Relaxed structures from a DFT study of Cr on Cd's site in CdTe (F-43m)

They can include metastable forms and reference structures, such as a clean host or a free molecule. Learned potentials proposed many of the starting structures, and made any amorphous part.

A periodic cell (Cd26CrTe27, charge +4), relaxed in DD-RSH-CAM with forces of up to 0.18 eV/Å left:
54
Lattice="9.7754 0 -9.7754 0 9.7754 -9.7754 9.7754 9.7754 0" pbc="T T T"
Te 11.214 11.235 -18.099
Te 18.072 18.077 -18.069
Te 14.67 14.648 -17.927
Te 11.399 8.154 -14.65
Te 14.665 11.4 -14.662
Te 17.93 14.648 -14.667
Te 11.405 14.653 -14.657
Te 14.67 17.912 -14.668
Te 8.15 11.388 -14.649
Cd 9.765 9.795 -13.014
Cd 13.025 13.056 -13.022
Cd 16.289 16.299 -13.042
Te 11.393 4.891 -11.393
Te 8.139 8.121 -11.414
Te 14.65 8.148 -11.402
Te 4.902 11.385 -11.394
Te 11.399 11.38 -11.401
Te 8.151 14.637 -11.397
Te 14.659 14.651 -11.401
Te 11.27 18.078 -11.255
Te 18.091 11.244 -11.221
Cd 9.776 6.559 -9.781
Cd 6.539 9.789 -9.783
Cd 13.013 9.794 -9.766
Cd 9.774 13.042 -9.772
Cr 9.772 19.52 -9.781
Cd 6.494 3.28 -9.718
Cd 3.266 6.52 -9.725
Te 8.159 4.894 -8.161
Te 14.647 11.383 -8.152
Te 4.898 8.149 -8.148
Te 11.41 8.117 -8.144
Te 8.151 11.376 -8.149
Te 11.395 14.637 -8.15
Cd 6.5 0.054 -6.5
Cd 3.262 3.263 -6.507
Cd 9.72 3.288 -6.491
Cd 0.049 6.522 -6.507
Cd 6.515 6.515 -6.514
Cd 13.042 6.532 -6.512
Cd 3.26 9.769 -6.518
Cd 9.783 9.787 -6.533
Cd 6.533 13.057 -6.527
Te 4.884 4.881 -4.888
Te 8.151 8.141 -4.896
Te 11.396 11.38 -4.9
Cd 3.284 0.05 -3.277
Cd 0.055 3.272 -3.273
Cd 6.505 3.268 -3.262
Cd 3.26 6.52 -3.262
Cd 9.738 6.528 -3.252
Cd 6.522 9.766 -3.256
Cd 3.273 3.276 -0.048
Cd 6.513 6.527 -0.043

A periodic cell (Cd26CrTe27, charge -2), relaxed in DD-RSH-CAM:
54
Lattice="9.7754 0 -9.7754 0 9.7754 -9.7754 9.7754 9.7754 0" pbc="T T T"
Cr 9.798 9.801 -19.537
Cd 13.046 13.043 -19.515
Te 11.372 11.36 -17.961
Te 18.029 17.977 -18.016
Te 14.687 14.688 -17.92
Cd 9.79 6.55 -16.306
Cd 13.042 9.791 -16.281
Cd 9.809 13.037 -16.278
Cd 16.302 13.048 -16.283
Cd 13.051 16.317 -16.275
Cd 16.344 19.522 -16.335
Te 8.153 11.404 -14.673
Te 17.94 14.682 -14.666
Te 14.668 17.962 -14.653
Te 11.416 8.15 -14.65
Te 14.68 11.411 -14.648
Te 11.409 14.687 -14.64
Cd 6.513 6.535 -13.038
Cd 13.034 6.51 -13.015
Cd 9.777 9.795 -13.03
Cd 16.318 9.79 -13.012
Cd 6.521 13.031 -13.029
Cd 13.043 13.046 -13.028
Cd 19.534 13.029 -13.027
Cd 9.778 16.328 -12.997
Cd 12.99 19.532 -12.983
Te 11.404 4.871 -11.391
Te 8.15 8.151 -11.397
Te 14.665 8.152 -11.404
Te 4.878 11.41 -11.395
Te 11.41 11.411 -11.401
Te 8.148 14.658 -11.404
Te 14.655 14.683 -11.388
Te 17.991 11.357 -11.334
Te 11.312 17.996 -11.284
Cd 3.241 6.549 -9.753
Cd 9.78 6.523 -9.77
Cd 6.516 9.796 -9.77
Cd 13.04 9.793 -9.767
Cd 9.779 13.043 -9.767
Cd 16.295 13.03 -9.791
Te 8.16 4.865 -8.148
Te 4.899 8.148 -8.131
Te 11.407 8.149 -8.142
Te 8.149 11.408 -8.138
Te 14.681 11.402 -8.144
Te 11.412 14.658 -8.135
Cd 3.268 3.257 -6.511
Cd 6.538 6.51 -6.517
Cd 9.783 9.792 -6.506
Te 4.893 4.89 -4.882
Te 8.151 8.148 -4.881
Te 11.407 11.408 -4.874
Cd 6.546 6.549 -0.006

A periodic cell (Cd26CrTe27, charge -2, net moment 4 μB), relaxed in DD-RSH-CAM:
54
Lattice="9.7754 0 -9.7754 0 9.7754 -9.7754 9.7754 9.7754 0" pbc="T T T"
Cr 9.792 9.792 -19.538
Cd 13.022 13.029 -19.496
Cd 16.324 16.33 -19.522
Te 11.391 11.384 -17.936
Te 14.675 14.678 -17.92
Te 17.961 17.945 -17.946
Cd 9.762 6.556 -16.306
Cd 13.026 9.826 -16.299
Cd 9.828 13.027 -16.302
Cd 16.295 13.055 -16.278
Cd 13.047 16.308 -16.279
Cd 16.333 19.53 -16.319
Te 11.42 8.146 -14.661
Te 8.153 11.409 -14.668
Te 14.676 11.407 -14.651
Te 11.406 14.677 -14.652
Te 17.936 14.676 -14.657
Te 14.669 17.947 -14.656
Cd 6.518 6.531 -13.031
Cd 13.036 6.523 -13.019
Cd 3.233 9.76 -12.993
Cd 9.784 9.786 -13.038
Cd 16.327 9.825 -12.999
Cd 6.523 13.033 -13.028
Cd 19.517 13.026 -13.003
Cd 13.048 13.053 -13.032
Cd 9.809 16.33 -12.998
Te 11.414 4.875 -11.399
Te 14.677 8.146 -11.406
Te 8.153 8.151 -11.395
Te 4.883 11.412 -11.395
Te 11.41 11.41 -11.4
Te 17.959 11.385 -11.365
Te 8.147 14.667 -11.404
Te 14.667 14.675 -11.389
Te 11.385 17.947 -11.363
Cd 9.781 6.511 -9.769
Cd 3.245 6.554 -9.784
Cd 6.51 9.787 -9.764
Cd 13.049 9.784 -9.773
Cd 16.32 13.026 -9.807
Cd 9.78 13.055 -9.768
Te 8.152 4.874 -8.137
Te 4.889 8.146 -8.127
Te 11.407 8.15 -8.143
Te 8.15 11.41 -8.138
Te 14.677 11.407 -8.143
Te 11.414 14.666 -8.134
Cd 3.268 3.258 -6.508
Cd 6.535 6.523 -6.513
Cd 9.778 9.784 -6.499
Te 4.894 4.886 -4.882
Te 8.147 8.146 -4.871
Te 11.407 11.409 -4.872

A periodic cell (Cd26CrTe27, charge +4, net moment 2 μB), relaxed in DD-RSH-CAM:
54
Lattice="9.7754 0 -9.7754 0 9.7754 -9.7754 9.7754 9.7754 0" pbc="T T T"
Te 11.308 11.339 -18.045
Te 14.663 14.637 -17.926
Te 17.943 17.903 -17.937
Cd 12.995 9.823 -16.326
Cd 16.295 13.043 -16.29
Te 11.402 8.16 -14.668
Te 8.149 11.396 -14.664
Te 14.663 11.379 -14.67
Te 11.399 14.638 -14.67
Te 17.925 14.641 -14.663
Te 14.665 17.901 -14.662
Cd 6.528 6.514 -13.028
Cd 13.036 6.544 -13.033
Cd 9.763 9.792 -13.023
Cd 16.322 9.827 -13
Cd 13.024 13.043 -13.034
Te 11.402 4.897 -11.401
Te 8.14 8.13 -11.409
Te 14.673 8.155 -11.407
Te 4.892 11.396 -11.4
Te 11.402 11.383 -11.407
Te 14.662 14.642 -11.408
Te 8.152 14.654 -11.409
Te 11.396 17.925 -11.357
Te 17.999 11.391 -11.326
Cd 9.772 6.544 -9.775
Cd 6.528 9.792 -9.781
Cd 13.017 9.791 -9.766
Cd 9.77 13.055 -9.775
Cr 9.749 19.499 -9.786
Cd 6.509 3.288 -9.729
Cd 3.295 6.502 -9.724
Te 8.155 11.382 -8.155
Te 14.661 11.386 -8.152
Te 8.151 4.898 -8.14
Te 11.411 8.123 -8.144
Te 4.887 8.161 -8.139
Te 11.4 14.648 -8.148
Cd 6.508 0.035 -6.501
Cd 3.264 3.271 -6.51
Cd 9.765 3.26 -6.528
Cd 0.035 6.506 -6.488
Cd 6.519 6.543 -6.505
Cd 13.026 6.514 -6.515
Cd 9.777 9.789 -6.519
Te 4.882 4.894 -4.889
Te 8.152 8.154 -4.871
Te 11.402 11.386 -4.889
Cd 3.279 0.036 -3.269
Cd 0.035 3.28 -3.265
Cd 6.512 3.281 -3.262
Cd 9.765 6.521 -3.268
Cd 3.255 3.273 -0.021
Cd 6.494 6.51 -0.025

A periodic cell (Cd26CrTe27, charge -2, net moment 4 μB), relaxed in DD-RSH-CAM:
54
Lattice="9.7754 0 -9.7754 0 9.7754 -9.7754 9.7754 9.7754 0" pbc="T T T"
Cd 12.999 13.011 -19.516
Cd 16.314 16.312 -19.512
Te 11.359 11.363 -17.967
Te 14.652 14.656 -17.929
Te 17.929 17.938 -17.93
Cd 13.004 9.829 -16.32
Cd 9.809 13.009 -16.327
Cd 16.283 13.053 -16.28
Cd 19.516 16.316 -16.313
Cd 16.308 19.534 -16.304
Te 11.413 8.134 -14.678
Te 8.147 11.405 -14.666
Te 14.663 11.393 -14.664
Te 11.395 14.655 -14.672
Te 17.929 14.66 -14.654
Te 14.661 17.917 -14.664
Cd 6.525 6.528 -13.027
Cd 13.039 6.529 -13.032
Cd 9.791 9.778 -13.05
Cd 16.322 9.83 -13.002
Cd 6.527 13.041 -13.027
Cd 19.519 13.015 -12.997
Cd 13.047 13.053 -13.046
Cd 9.814 16.313 -13.011
Cd 13.02 19.536 -13.019
Te 11.41 4.885 -11.408
Te 14.681 8.136 -11.41
Te 8.152 8.156 -11.398
Te 4.883 11.409 -11.408
Te 11.415 11.402 -11.411
Te 17.96 11.374 -11.361
Te 8.149 14.665 -11.401
Te 14.673 14.659 -11.399
Te 11.397 17.939 -11.396
Cd 9.776 6.514 -9.771
Cd 6.497 9.78 -9.764
Cd 13.056 9.778 -9.783
Cd 9.775 13.03 -9.776
Cd 16.328 13.019 -9.802
Cd 13.013 16.313 -9.812
Cr 9.771 19.509 -9.78
Te 11.4 14.665 -8.15
Te 8.14 4.887 -8.135
Te 4.87 8.136 -8.14
Te 11.401 8.156 -8.149
Te 8.138 11.402 -8.139
Te 14.668 11.41 -8.143
Cd 6.514 6.535 -6.509
Cd 13.027 6.52 -6.52
Cd 9.765 9.779 -6.497
Cd 13.027 13.043 -6.522
Te 4.888 4.878 -4.887
Te 8.14 8.138 -4.868
Te 11.404 11.41 -4.883
